DFT results

[SOGGA] Pd₃Ni, (0001)-oriented film, approx. thickness 9 Å, Zn instead of the outermost Pd: calculated band gap = 0.00 eV
[LDA] Ca₂AuN (110) surface (Cmcm), thickness t = 10.3 Å (remark: doubtful: the gap is so narrow that the bands may be crossed or inverted): calculated band gap = 0.02 eV
[HSE06] Ca₆ZnGa (100) surface (I4/mmm), thickness t = 10.5 Å: calculated band gap = 0.00 eV
[HSE06] LaPdGa2Si (Imm2), (100) surface, 12.5 Å film: calculated band gap = 0.00 eV
[PBEsol] Ba₆RuOsN₆O (R3): calculated band gap = 0.00 eV
[HISS+SOC] Pb₂SSe (I4₁/amd): calculated band gap = 0.37 eV [measured: PbS0.5Se0.5 (alloy, Fm-3m): band gap = 0.33 eV (300 K)]
[HSE06] TiRh₅Zn₂ (100) surface (I4/mmm), thickness t = 9.8 Å: calculated band gap = 0.00 eV
[HSE06] zirconium(IV) silicate (C2/c): calculated band gap = 6.00 eV [measured: ZrSiO4 (body-centred tetragonal, I41/amd): band gap = 6.5 eV (approximate)]
[HSE06+D3(BJ)] ZnBi₂F₁₂ (P-1), two-dimensional (2D) nanosheet, 2L: calculated band gap = 4.42 eV
[r2SCAN+SOC] BaSrZn₂SiSn (11-20) surface (P3m1), thickness t = 4.4 Å: calculated band gap = 0.59 eV
[HISS] HfNbCS (11-20) surface (P-6m2), thickness t = 8.3 Å: calculated band gap = 0.00 eV
[HSE06] Zr₂FeIn, (110)-oriented film, ~9 Å thick, indexed on the ordered crystal's axes, outermost In replaced by Ga: calculated band gap = 0.00 eV